First-principles data

At the GGA-PBEsol level, intermetallic AlCu$_{3}$ (space group Cmmm) (lattice fixed to that of NiCu$_{3}$) shows a density of states within about 0.2 eV of the Fermi level of 0.286 states/eV per atom, a mean Fermi velocity of 8.603 10⁵ m/s, a Drude plasma energy (mean over directions) of 8.086 eV and a resistivity times mean free path, ρλ (mean over directions) of 7.676 10⁻¹⁶ Ω m².
According to MACE-MPA-0 (machine-learned potential), the yttrium copper carbide YCuC$_{2}$ (space group Amm2) has a formation energy of -0.11 eV/atom.
According to WC, intermetallic Sr$_{3}$CaLi$_{2}$ (space group P4/mmm) has a density of states within about 0.2 eV of the Fermi level of 0.950 states/eV per atom.
At the r²SCAN level, the rubidium gold copper selenide Rb$_{2}$AuCuSe$_{2}$ (space group C2/m) shows a shortest distance from Au to its first shell of neighbours of 2.465 Å and a longest distance from Au to its first shell of neighbours of 2.631 Å.
According to LDA, LaRu$_{2}$Si$_{2}$N (space group I4/mmm) (uniaxial [110] strain of +3%) has a volume of 15.7 Å³/atom.
According to r²SCAN, HfNb (space group Fd-3m) has a density of states within about 0.2 eV of the Fermi level of 1.560 states/eV per atom, a mean Fermi velocity of 4.283 10⁵ m/s, a Drude plasma energy (mean over directions) of 6.852 eV and a resistivity times mean free path, ρλ (mean over directions) of 5.371 10⁻¹⁶ Ω m².
According to GGA-PBEsol, K$_{2}$PbSeSO$_{8}$ (space group R3m) has a mean electronic relative permittivity of 3.170, a long-wavelength refractive index (mean over directions) of 1.780 and a birefringence (extraordinary less ordinary index) of -0.110.
At the LDA level, As$_{4}$Se$_{3}$SBr$_{4}$ (space group Cm) shows an electron effective mass of 0.22 m_e.
At the MACE-MPA-0 (machine-learned potential) level, the yttrium lutetium gallium boride Y$_{3}$LuGa$_{2}$B$_{2}$ (space group Cm) shows a bulk modulus of 66 GPa.
According to r²SCAN, the cadmium beryllium telluride Cd$_{4}$BeTe$_{5}$ (space group R3m) (uniaxial [0001] strain of -1%) has a lowest optical phonon at the zone centre (negative if imaginary) of 21.52 cm⁻¹, a mean electronic relative permittivity of 7.371 and a long-wavelength refractive index (mean over directions) of 2.715.
According to GGA-PBEsol, NaCO3 (space group R-3c) has a density of states within about 0.2 eV of the Fermi level of 0.840 states/eV per atom.
At the GGA-PBEsol level, intermetallic MgLa$_{3}$Y$_{2}$ (space group P4/mmm) (+1.5% [110] uniaxial strain, lateral dimensions fixed) (remark: without LO-TO splitting) shows a highest zone-center phonon of 194 cm-1.
According to r²SCAN, Ca$_{4}$N$_{2}$ClI (space group R$\bar{3}$m) (biaxial ε$_{∥}$ = -2.4%, (11$\bar{2}$0) plane) (remark: without LO-TO splitting) has a highest zone-center phonon of 508 cm-1.
At the HSE level, Pb$_{4}$STe$_{3}$ (space group C2/m) shows a volume of 32.4 Å³/atom.
At the r2SCAN+D3(BJ) level, Al2PNbO8 (space group Cmmm) shows a volume of 9.0 Å³/atom.
At the r²SCAN level, intermetallic InZnGaAl$_{2}$ (space group I4mm) shows a density of states within about 0.2 eV of the Fermi level of 0.319 states/eV per atom, a Drude plasma energy (mean over directions) of 7.335 eV, a Drude plasma energy (in the basal plane) of 7.969 eV, a Drude plasma energy (along c) of 5.866 eV, a resistivity times mean free path, ρλ (mean over directions) of 11.30 10⁻¹⁶ Ω m² and a resistivity times mean free path, ρλ (in the basal plane) of 9.958 10⁻¹⁶ Ω m².
According to GGA-PBEsol, Ba3SiSe3SO (space group Cm) (remark: doubtful) has a hole mass (harmonic mean over directions) of 0.741 m_e.
According to vdW-DF-cx, arsenic (space group R$\bar{3}$m) has a volume of 26.2 Å³/atom. Measurements on As (Cmce) find a volume of 22.43 Å³/atom (diffraction).
At the HSE level, CuAuCdGeS$_{3}$Te (space group P1) shows a longest distance from Cu to its first shell of neighbours of 2.629 Å.
According to MGGAC, AsAlNP (space group P222$_{1}$) has a density of states within about 0.2 eV of the Fermi level of 0.057 states/eV per atom.
According to MACE-MPA-0 (machine-learned potential), intermetallic VTi$_{2}$W$_{3}$ (space group P4/mmm) has a lowest optical phonon at the zone centre (negative if imaginary) of 62.56 cm⁻¹.
At the HSE06+D3 level, Zr3SeS5 (space group R3) (-0.5% biaxial strain in the (0001) plane) shows a lowest optical phonon at the zone centre (negative if imaginary) of 65.87 cm⁻¹.
According to PET-OMat-S (machine-learned potential), In4P2NSb (space group P3m1) has an elastic constant C44 of 19.62 GPa, a Poisson's ratio (Hill average) of 0.325, a Vickers hardness (empirical estimate) of 3.211 GPa, a longitudinal speed of sound in a polycrystal of 3.943 km/s, a transverse speed of sound in a polycrystal of 2.006 km/s and an elastic Debye temperature of 226.5 K.
According to HSE06+D3, Sb2Se2BrCl (space group Pm) has a volume of 29.5 Å³/atom.
At the LDA level, HfTiRu2 (space group Fm-3m) (+1.2% biaxial strain in the (001) plane) (remark: doubtful) shows a mean Fermi velocity of 4.323 10⁵ m/s.
According to HSE, YLuO$_{2}$H$_{2}$ (space group P$\bar{4}$m2) has a theoretical smallest direct gap of 5.260 eV and a hole mass (harmonic mean over directions) of 1.483 m_e.
According to HSE, ScAl$_{3}$AsS$_{3}$ (space group Immm) has a theoretical band gap of 0.00 eV.
According to EAM (force field), Au3Cu (space group Pm-3m) (-3% uniaxial strain along [111]) has a volume of 15.2 Å³/atom. Experiment gives unstrained Au3Cu (Pm-3m) a volume of 15.58 Å³/atom (diffraction).
At the GGA-PBEsol level, the lithium chloride LiCl$_{2}$ (space group P$\bar{1}$) shows a lattice constant a of 4.055 Å, a lattice constant b of 4.120 Å, a lattice constant c of 9.320 Å, a density of 1.907 g/cm³ and a mean distance to the nearest neighbour of 2.266 Å.
At the GLLB-SC level, marcasite-type iron diselenide (P = 2 GPa) shows a theoretical smallest direct gap of 1.567 eV.
According to LDA, vanadium diphosphide (space group C2/m) (remark: doubtful: it includes the strain energy of another functional's geometry) has a formation energy of -0.74 eV/atom.
According to GGA-PBEsol, MgZnSeS (space group P1) has a theoretical band gap of 1.80 eV.